r2SCAN+D3(BJ) gives Sb_{Zn} (site 1 of 2) in Sn3ZnO4 [Amm2, No. 38] (1 in 4) a length of lattice vector a of 3.722 Å, a lattice parameter b of 7.592 Å, a unit cell dimension c of 18.68 Å, an average distance from the dopant site to its 4 nearest neighbors of 2.086 Å and a volume change per atom of -3.570 %.
DFT-HSE06 gives the (100) ScCuB surface [Cmcm, No. 63] (5.1 Å film) (remark: doubtful) a density of electronic states g(E) within roughly 0.2 eV on either side of the Fermi level of 0.438 states/eV per atom.
DFT-HSE06 gives Ru substituting for Ta in beta-Li3TaO4 [C2/c] (1 in 4) a substitution energy of 7.31 eV.
In experiments on SiO2 (P41212), the volume is 14.35 Å³/atom (diffraction). DFT-HSE06 gives alpha-cristobalite SiO2 an average volume per atom of 15.1 Å³ per atom.
DFT-HSE06 gives the (111) surface of Mg3Ga [Pm-3m] (5.0 Å film) a computed VBM–CBM gap of 0.00 eV.
TPSS gives Au_{Hg} in Ag2HgSnSSe3 [Cm, No. 8] (1 in 4) a computed energy gap between occupied and unoccupied states of 0.000 eV.
r2SCAN+D3(BJ)-ATM predicts that V_{P}^{0} (site 2 of 3) in ordered NbAs0.25P0.75 [Pc, No. 7] (32-atom cell) (remark: doubtful) has a computed energy gap between occupied and unoccupied states of 0.000 eV.
DFT (LDA) gives C_{i}^{0} in VNi2Si3 [P-4m2, No. 115] (24-atom cell) a density of electronic states g(E) within roughly 0.4 eV on either side of the Fermi level of 0.548 states/eV per atom.
DFT-PBEsol predicts that Pd3Zn2O8 [C2/m, No. 12] has a formation enthalpy of -0.74 eV per atom.
In experiments on RbCaF3 (cubic perovskite, Pm-3m), the transverse speed of sound is 2.821 km/s (298 K, isotropic Hill average of measured single-crystal elastic constants, ultrasonic pulse). In experiments on RbCaF3 (perovskite, Pm-3m), the Poisson's ratio is 0.27 (298 K, Hill average of measured single-crystal constants, ultrasonic pulse), the longitudinal speed of sound is 5.028 km/s (298 K, Hill average of measured single-crystal constants, ultrasonic pulse) and the Debye temperature is 358.7 K (298 K, from elastic constants, Hill average of measured single-crystal constants, ultrasonic pulse). PET-MAD-S 1.6 (machine-learned potential) gives RbCaF3 [P4/mbm, No. 127] an elastic stiffness constant C44 of 21.05 GPa, a ν_VRH of 0.279, a longitudinal acoustic velocity (polycrystalline average) of 5.085 km s⁻¹, a polycrystalline transverse sound velocity of 2.817 km s⁻¹ and a Debye temperature Θ_D from the average sound velocity of 359.8 K.
DFT-PBEsol predicts that the (10-10) Mg2RhAl3 surface [P63/mmc, No. 194] (4.5 Å film) has a vacuum work function of 3.91 eV.
DFT-PBEsol predicts that YCoSn [Pnma, No. 62] has an average volume per atom of 19.5 Å³ per atom.